r2SCAN meta-GGA run on orthorhombic strontium ytterbium oxide SrYb2O4 in Pnma, No. 62 finished: rate of change of the band gap with pressure = -0.7 meV/GPa, calculated V(dE_g/dV) = 0.09 eV, calculated slope of the minimum direct gap vs. ln(V/V_0) = -0.13 eV, d(log moment)/d(log volume) = 0.01, bulk modulus = 128 GPa
r²SCAN+rVV10 run on tetragonal Al2GeTe4 in I-4, No. 82 finished: rate of change of the band gap with pressure = -97.9 meV/GPa, calculated V(dE_g/dV) = 2.81 eV, calculated slope of the minimum direct gap vs. ln(V/V_0) = 1.70 eV, bulk modulus = 28.7 GPa
r2SCAN meta-GGA run on hexagonal calcium cobalt nitride Ca6CoN5 in P6_3/mcm, No. 193 finished: rate of change of the band gap with pressure = -14.1 meV/GPa, calculated V(dE_g/dV) = 1.17 eV, calculated slope of the minimum direct gap vs. ln(V/V_0) = 1.17 eV, d(log moment)/d(log volume) = 0.10, bulk modulus = 82.8 GPa
r²SCAN+rVV10 run on orthorhombic Ba2TeSe in Pmmn, No. 59 finished: rate of change of the band gap with pressure = -52.1 meV/GPa, calculated V(dE_g/dV) = 1.88 eV, calculated slope of the minimum direct gap vs. ln(V/V_0) = 1.88 eV, bulk modulus = 36.0 GPa
r²SCAN+U run on K2NiF4-type K2FeF4 finished: rate of change of the band gap with pressure = 36.0 meV/GPa, calculated V(dE_g/dV) = -1.75 eV, calculated slope of the minimum direct gap vs. ln(V/V_0) = -1.72 eV, d(log moment)/d(log volume) = 0.03, bulk modulus = 48.6 GPa
r²SCAN+rVV10 run on monoclinic strontium calcium selenide SrCa4Se5 in C2/m, No. 12 finished: rate of change of the band gap with pressure = -45.5 meV/GPa, calculated V(dE_g/dV) = 2.37 eV, calculated slope of the minimum direct gap vs. ln(V/V_0) = 1.43 eV, bulk modulus = 52.2 GPa
r2SCAN meta-GGA run on tetragonal calcium tantalum oxynitride in I4/mcm, No. 140 finished: rate of change of the band gap with pressure = 2.4 meV/GPa, calculated V(dE_g/dV) = -0.47 eV, calculated slope of the minimum direct gap vs. ln(V/V_0) = -0.87 eV, bulk modulus = 197 GPa
r²SCAN+rVV10 run on tetragonal Sr8Sb4OF2 in I4/mmm, No. 139 finished: rate of change of the band gap with pressure = -34.6 meV/GPa, calculated V(dE_g/dV) = 1.61 eV, calculated slope of the minimum direct gap vs. ln(V/V_0) = 1.61 eV, bulk modulus = 46.6 GPa
r²SCAN+U run on orthorhombic praseodymium orthochromite in Pnma, No. 62 (remark: 4f levels left out; 4f moments left out) finished: rate of change of the band gap with pressure = 6.2 meV/GPa, calculated V(dE_g/dV) = -1.15 eV, calculated slope of the minimum direct gap vs. ln(V/V_0) = -0.76 eV, d(log moment)/d(log volume) = 0.24, bulk modulus = 187 GPa
r²SCAN+U run on rhombohedral mercury nickel fluoride HgNiF6 in R-3, No. 148 finished: rate of change of the band gap with pressure = 24.8 meV/GPa, calculated V(dE_g/dV) = -0.92 eV, calculated slope of the minimum direct gap vs. ln(V/V_0) = -0.92 eV, bulk modulus = 37.1 GPa
r2SCAN meta-GGA run on orthorhombic magnesium dititanate in Cmc2_1, No. 36 finished: rate of change of the band gap with pressure = 6.0 meV/GPa, calculated V(dE_g/dV) = -1.05 eV, calculated slope of the minimum direct gap vs. ln(V/V_0) = -0.60 eV, bulk modulus = 174 GPa; vs experiment: MgTi2O5 (Cmcm): bulk modulus 167 GPa (single crystal, high-pressure single-crystal X-ray diffraction to 8 GPa)
r2SCAN meta-GGA run on tetragonal silver cadmium aluminum sulfide AgCd2AlS4 in I-42m, No. 121 finished: rate of change of the band gap with pressure = 48.8 meV/GPa, calculated V(dE_g/dV) = -3.14 eV, calculated slope of the minimum direct gap vs. ln(V/V_0) = -2.72 eV, bulk modulus = 64.3 GPa